Simulation summary

In the lab, RhSb3 (Im-3) shows a formation enthalpy of -140 kJ/mol (give or take 0.022, by direct synthesis calorimetry). When rhodium triantimonide (RhSb3) (#204) is calculated with r²SCAN+D3, the E_f is -0.44 eV atom⁻¹.
In the lab, BP (F-43m) shows a formation enthalpy of -115 kJ/mol, or -0.598 eV per atom (give or take 0.024, from β-rhombohedral boron and white phosphorus, at 298 K, by fluorine combustion calorimetry). We ran vdW-DF2 on zinc-blende boron phosphide (#216) and found that its E_f is -0.41 eV atom⁻¹.
In experiments on Ba3Bi2TeO9 (P-3c1), a = 6.183, c = 14.864 Å (diffraction). We ran MS2 on Ba3Bi2TeO9 (#165) and found that its a is 6.199 Å and its cell parameter along the c axis is 14.793 Å.
In experiments on CuSe (P63/mmc), the volume is 19.31 Å³/atom (diffraction). We ran BEEF-vdW on klockmannite CuSe (P63/mmc) and found that its cell volume per atom is 21.3 Å^3/atom.
As measured, Ag2SO4 (Fddd) has a formation enthalpy of -170.5 kcal/mol (II, 298 K). We ran PBE0 on orthorhombic silver sulfate (#70) and found that its E_f is -0.95 eV atom⁻¹.
We ran AM05 on Ti2CS (P63/mmc) and found that its elastic constant C33 is 381 GPa, its elastic constant C44 is 181 GPa and its elastic constant C66 is 126 GPa.
As measured, Er2S3 (P21/m) has a volume of 22.95 Å³/atom (diffraction). When delta-erbium(III) sulfide is calculated with PBEsol, the cell volume per atom is 22.3 Å^3/atom.
In experiments on CsYHgSe3 (Cmcm), the volume is 30.65 Å³/atom (153 K, diffraction). When CsYHgSe3 (Cmcm) is calculated with MS2, the cell volume per atom is 31.6 Å^3/atom.
In experiments on Cr (Im-3m), the shear modulus is 115 GPa (bcc, polycrystal), the Young's modulus is 289 GPa (293 K), the Poisson's ratio is 0.21 (isotropic), the C11 is 350 GPa (bcc) and the C12 is 67.8 GPa (single crystal, 300 K). When Cr (Im-3m) is calculated with BEEF-vdW, the modulus of elasticity in shear (isotropic) is 124 GPa, the isotropic modulus of elasticity E is 295 GPa, the aggregate Poisson's ratio is 0.185, the elastic constant C11 is 392 GPa, the elastic constant C12 is 37.7 GPa and the elastic constant C13 is 37.7 GPa.
When perovskite lanthanum scandate is calculated with LDA, the E_f is -3.89 eV atom⁻¹.
Experimentally, Cr5B3 (I4/mcm) has a formation enthalpy of -0.3225 eV/atom (tetragonal, 298 K). When Cr5B3 (I4/mcm) is calculated with optB88-vdW, the E_f is -0.38 eV atom⁻¹.
Experiment gives SrS (Fm-3m) a zone-centre TO phonon of 194 cm⁻¹ (NaCl type). When rock-salt strontium sulfide is calculated with revTPSS (remark: without LO-TO splitting), the top zone-centre optical mode is 183 1/cm.
We ran r2SCAN on penroseite (nickel diselenide) and found that its theoretical bandgap is 0.40 eV.
We ran rev-vdW-DF2 on CdI2-type zirconium diselenide and found that its cell volume per atom is 25.1 Å^3/atom.
In experiments on MgCr2O4 (Fd-3m), the formation enthalpy is -426.3 kcal/mol, or -2.641 eV/atom (298 K). We ran BLYP on MgCr2O4 (Fd-3m) and found that its E_f is -2.41 eV atom⁻¹.
Experimentally, Gd5Si3 (P63/mcm) has a volume of 25.19 Å³/atom (diffraction). We ran revPBE on Gd5Si3 (#193) and found that its cell volume per atom is 26.1 Å^3/atom.